First-principles data

Within r2SCAN, Pb2STe (R-3m, rhombohedral) is found to have a calculated band gap of 0.88 eV.
calcium tin oxide (CaSn2O5) (C2/c, monoclinic) was studied in HSE06, where its calculated band gap equals 3.33 eV.
Within HSE06, ScAlCO (P63mc, hexagonal) is found to have a calculated band gap of 2.17 eV.
Within DSH, magnesium zinc telluride (MgZn3Te4) (Pm, monoclinic) is found to have a calculated band gap of 2.68 eV. As measured, MgZn3Te4 (alloy, F-43m) has a band gap of 2.4 eV (UV-vis-NIR transmittance).